DFT results

Q: What does rev-vdW-DF2 give for Y2N in R-3m, rhombohedral (no spin)?
A: The volume per atom is 20.6 Å3/atom.

Task: estimate the HSE06+D3 result for ZrSe3 in P21/m, monoclinic.
Answer: volume per atom 22.4 Å3/atom
When it is measured, the volume is 23.89 Å³/atom (diffraction).

Task: estimate the r2SCAN+rVV10 result for Ag2HgGeSe2S2 in P1, triclinic.
Answer: volume per atom 23.9 Å3/atom

Q: What does r2SCAN meta-GGA give for MgHf5N5 in C2/m, monoclinic?
A: The volume per atom is 12.4 Å3/atom.

Q: What does r2SCAN meta-GGA give for Tl2BeGeTe4 in I-42m, tetragonal?
A: The volume per atom is 30.5 Å3/atom.

Q: What does r2SCAN meta-GGA give for MgPd2 in Pnma?
A: The volume per atom is 15.3 Å3/atom.

Q: What does HSEsol give for Ag16In15GaSe16S16 in C2, monoclinic?
A: The volume per atom is 25.2 Å3/atom.

Q: What does r2SCAN meta-GGA give for Ba3SnN in P63/mmc?
A: The volume per atom is 34.6 Å3/atom.

Task: estimate the r2SCAN meta-GGA result for La3NiZn3 in Cmcm, orthorhombic.
Answer: volume per atom 23.5 Å3/atom

Q: What does r2SCAN meta-GGA give for chalcopyrite CdSnP2?
A: The volume per atom is 25.5 Å3/atom.

Q: What does r2SCAN meta-GGA give for Nb3Ga2 in P4/mbm?
A: The volume per atom is 16.7 Å3/atom.
In experiments on it, the volume is 16.77 Å³/atom (diffraction).

Task: estimate the r2SCAN+rVV10 result for BaGa2SiSe6 in P1, triclinic.
Answer: volume per atom 26.2 Å3/atom